DFT results

DFT-PBEsol run on tetragonal TaNbRu2 in P4mm, at 8 GPa (remark: doubtful: the average over energy may be far from the value at the Fermi level itself, and can even change the other way) finished: average DOS within approximately ±0.4 eV of the Fermi level = 0.859 states/eV per atom
DFT-PBE run on rhombohedral H2HfWO6 in R-3 (remark: doubtful: it includes the strain energy of another functional's geometry) finished: formation energy from the elements = -1.87 eV atom⁻¹
PBE0@PBE run on monoclinic Li2TaNbO6 in C2 finished: computed E_gap = 6.46 eV
DFT-PBEsol run on tetragonal LaB2 in I4/mmm, on the lattice of LaC2 finished: lowest zone-centre optic mode frequency (negative when imaginary) = 168.9 cm^-1
rigid-ion Morse (force field) run on monoclinic magnesium metagermanate in C2/m, -2% biaxial strain in the (001) plane finished: energy relative to the unstrained structure = 7.374 meV per atom, mean biaxial stress (tension positive) = -5.363 GPa
DFT (LDA) run on monoclinic WGe2SiO8 in C2/m finished: VRH shear modulus G = 153.8 GPa, Young's modulus (Voigt–Reuss–Hill average) = 383.7 GPa
DFT-r2SCAN run on monoclinic GaAlO3 in Cm finished: computed direct gap E_g,dir = 4.071 eV [measured: GaAlO3 (alloy, R-3c): band gap 6.45 eV (film, XPS energy-loss onset)]
DFT-PBEsol run on orthorhombic InCuO in Cmme finished: unit-cell parameter a = 5.944 Å, b-axis lattice constant = 8.502 Å, c-axis length = 4.043 Å, D_calc = 6.318 g/cm3, mean nearest-neighbour distance = 1.992 Å